We ran GW (G0W0 from PBEsol) on Sc₃In₃AlN₇ [#160] and found that its computed largest energy gap near the Fermi level is 2.137 eV and its computed HOMO-LUMO energy gap ΔEHL is 2.137 eV.
We ran GAM on wolframite-type magnesium tungsten oxide [#13] and found that its computed largest energy gap near the Fermi level is 3.333 eV and its computed HOMO-LUMO energy gap ΔEHL is 3.333 eV. Measurements on it find a band gap of 4.06 eV (wolframite, direct, optical absorption).
When Rb substituting for Cs (site 1 of 2) in Cs3ReO4 [I-42m] (1 in 12) is calculated with B3PW91, the computed largest energy gap near the Fermi level is 3.443 eV and the computed HOMO-LUMO energy gap ΔEHL is 3.443 eV.
When a neutral vacancy on the sulfur sublattice (site 2 of 3) in Pb₅CdS₆ [#164] (36-atom host supercell) is calculated with B3LYP, the computed largest energy gap near the Fermi level is 1.136 eV and the computed HOMO-LUMO energy gap ΔEHL is 1.136 eV.
We ran HSE06 hybrid DFT on Cu₃Mo₂O₉ [#2] and found that its computed largest energy gap near the Fermi level is 3.227 eV, its computed HOMO-LUMO energy gap ΔEHL is 3.227 eV and its maximum spin magnetic moment on a single atom is 0.765 μ_B. Experiment gives Cu3Mo2O9 (monoclinic P2_1/m, P21/m) an ordered moment of 0.69 μB (for Cu, 1.6 K, neutron powder diffraction).
We ran DD-r2SCANH+SOC on the neutral hafnium self-interstitial in HfSn₂GeO₈ [#8] (36-atom host supercell) and found that its computed largest energy gap near the Fermi level is 3.469 eV and its computed HOMO-LUMO energy gap ΔEHL is 3.469 eV.
We ran HSE06 hybrid DFT on germanium substituting for antimony in RhSbSe [#198] (sublattice concentration 1/16) and found that its computed largest energy gap near the Fermi level is 1.109 eV and its computed HOMO-LUMO energy gap ΔEHL is 0.000 eV.
We ran DD-r2SCANH on Mg₃CdSe₄ [#215] and found that its computed largest energy gap near the Fermi level is 3.769 eV and its computed HOMO-LUMO energy gap ΔEHL is 3.769 eV.
We ran HSE06 hybrid DFT on a sheet of ScBiSb2Se6 and found that its computed largest energy gap near the Fermi level is 1.365 eV and its computed HOMO-LUMO energy gap ΔEHL is 1.365 eV.
When InGa₄Al₃N₈ [#156] is calculated with sX-LDA, the computed largest energy gap near the Fermi level is 1.843 eV and the computed HOMO-LUMO energy gap ΔEHL is 1.843 eV.
We ran HSE06 hybrid DFT on the neutral hydrogen interstitial in titanium orthosilicate [#216] (24-atom host supercell) and found that its computed largest energy gap near the Fermi level is 5.837 eV, its computed HOMO-LUMO energy gap ΔEHL is 5.837 eV, its total spin magnetic moment of the cell is 1 μ_B and its maximum spin magnetic moment on a single atom is 0.381 μ_B.
When a neutral vacancy on the tellurium sublattice (site 4 of 6) in Cd₂ZnTe₃ [#6] (24-atom host supercell) is calculated with GW (G0W0 from r2SCAN), the computed largest energy gap near the Fermi level is 1.401 eV and the computed HOMO-LUMO energy gap ΔEHL is 1.401 eV.
When silver substituting for magnesium (next to 5 S and 1 Se) in Mg₄Pb₄S₇Se [#12] (sublattice concentration 1/8) is calculated with DFT (PBEsol), the computed largest energy gap near the Fermi level is 0.583 eV and the computed HOMO-LUMO energy gap ΔEHL is 0.000 eV.
When lead substituting for germanium in germanium(II) sulfide [#11] (Pb doping level: 4.17%) is calculated with TASK, the computed largest energy gap near the Fermi level is 0.965 eV and the computed HOMO-LUMO energy gap ΔEHL is 0.965 eV. Experiment gives undoped GeS (Pnma) a band gap of 1.8 eV (300 K).
When zinc-blende aluminium phosphide is calculated with mTASK, the computed largest energy gap near the Fermi level is 2.820 eV and the computed HOMO-LUMO energy gap ΔEHL is 2.820 eV. Experimentally, it has a band gap of 2.43 eV (zincblende, 300 K, indirect).
We ran HSE06+D3(BJ) on the neutral nitrogen self-interstitial in CaB₂N₄H₁₆ [#12] (69-atom host supercell) and found that its computed largest energy gap near the Fermi level is 4.366 eV, its computed HOMO-LUMO energy gap ΔEHL is 2.061 eV, its total spin magnetic moment of the cell is 1 μ_B and its maximum spin magnetic moment on a single atom is 0.093 μ_B.
When Nb substituting for V in Mg3V2O8 [Cmce] (1 in 4) is calculated with HSE06 hybrid DFT, the computed largest energy gap near the Fermi level is 5.022 eV and the computed HOMO-LUMO energy gap ΔEHL is 5.022 eV. In experiments on undoped Mg3V2O8 (Cmce), the optical gap is 3.85 eV (fundamental absorption boundary, optical absorption).
We ran HISS on BaFe2B2O7 [R32] (remark: not the ground state) and found that its computed largest energy gap near the Fermi level is 4.848 eV, its computed HOMO-LUMO energy gap ΔEHL is 4.848 eV and its maximum spin magnetic moment on a single atom is 4.036 μ_B.
When Se substituting for Te in Cu3TeS3F [R3m] (1 in 4) is calculated with HISS, the computed largest energy gap near the Fermi level is 2.047 eV and the computed HOMO-LUMO energy gap ΔEHL is 2.047 eV.
When tin substituting for arsenic in In₂Al₂P₃As [#42] (sublattice concentration 1/4) is calculated with r2SCAN meta-GGA, the computed largest energy gap near the Fermi level is 0.686 eV and the computed HOMO-LUMO energy gap ΔEHL is 0.000 eV.
When a neutral O vacancy in Cs2TeO2F4 [C2/m] (36-atom cell) is calculated with B3LYP, the computed largest energy gap near the Fermi level is 5.242 eV and the computed HOMO-LUMO energy gap ΔEHL is 5.242 eV.
When a neutral Ga vacancy (site 2 of 5) in Ga5AlP5Sb [Pmm2] (24-atom cell) is calculated with HSE06 hybrid DFT (remark: doubtful), the computed largest energy gap near the Fermi level is 0.564 eV, the total spin magnetic moment of the cell is 0.250 μ_B and the maximum spin magnetic moment on a single atom is 0.202 μ_B.
When tellurium substituting for selenium (site 1 of 2) in Cu₃PSSe₃ [#8] (sublattice concentration 1/12) is calculated with M06-2X, the computed largest energy gap near the Fermi level is 3.583 eV and the computed HOMO-LUMO energy gap ΔEHL is 3.583 eV.
We ran DFT (PBEsol) on phosphorus substituting for selenium (next to 2 Mo and 1 Zr) in a sheet of ZrMoSe₄ (sublattice concentration 1/24) (remark: doubtful: a missing or small moment may come from starting with too little spin, or none) and found that its computed largest energy gap near the Fermi level is 0.205 eV and its computed HOMO-LUMO energy gap ΔEHL is 0.000 eV.
We ran r2SCAN meta-GGA on S substituting for Te (4-fold site) in CsLaCdTe3 [Cmcm] (1 in 18) and found that its computed largest energy gap near the Fermi level is 2.098 eV and its computed HOMO-LUMO energy gap ΔEHL is 2.098 eV.
When tellurium substituting for hafnium in hafnium trisulphide [#11] (sublattice concentration 1/8) is calculated with SCAN+rVV10, the computed largest energy gap near the Fermi level is 1.394 eV and the computed HOMO-LUMO energy gap ΔEHL is 1.394 eV. Experiment gives undoped HfS3 (P21/m) a band gap of 1.95 eV.
We ran HSE06 hybrid DFT on a neutral vacancy on the oxygen sublattice (3-fold site) in lutetium dititanate [#12] (33-atom host supercell) and found that its computed largest energy gap near the Fermi level is 3.419 eV and its computed HOMO-LUMO energy gap ΔEHL is 2.036 eV.
When sulfur substituting for oxygen (4-fold site) in lanthanum lutetium oxide [#62] (sublattice concentration 1/24) is calculated with r2SCAN meta-GGA, the computed largest energy gap near the Fermi level is 4.449 eV and the computed HOMO-LUMO energy gap ΔEHL is 4.449 eV. In the lab, LaLuO3 (Pnma) shows an optical gap of 5.6 eV (at an unstated temperature, on a single crystal).
We ran r2SCANh on antimony substituting for arsenic in Ge₂As₂Te₅ [#164] (sublattice concentration 1/8) and found that its computed largest energy gap near the Fermi level is 0.604 eV and its computed HOMO-LUMO energy gap ΔEHL is 0.604 eV.
When a neutral germanium-on-silicon antisite defect (next to 3 Ge and 1 Si) in SiGe [#11] (48-atom host supercell) is calculated with HSEsol, the computed largest energy gap near the Fermi level is 0.975 eV and the computed HOMO-LUMO energy gap ΔEHL is 0.975 eV. Measurements on Si0.5Ge0.5 (alloy, amorphous) find an optical gap of 1.43 eV (film, hydrogenated a-Si,Ge:H, about 50 at.% Ge, magnetron sputtered, Tauc plot).
When a neutral vacancy on the aluminum sublattice (site 3 of 3) in Ga₃Al₄BN₈ [#8] (32-atom host supercell) is calculated with r2SCAN+D3(BJ) (remark: doubtful: the cell, or its vacuum, may be too small for this result), the computed largest energy gap near the Fermi level is 2.230 eV and the computed HOMO-LUMO energy gap ΔEHL is 0.930 eV.
When carbon substituting for oxygen (next to 3 Al and 1 Ti) in tialite (aluminium titanate) (sublattice concentration 1/30) is calculated with HSE06 hybrid DFT, the computed largest energy gap near the Fermi level is 2.868 eV, the computed HOMO-LUMO energy gap ΔEHL is 2.868 eV, the total spin magnetic moment of the cell is 2 μ_B and the maximum spin magnetic moment on a single atom is 1.014 μ_B.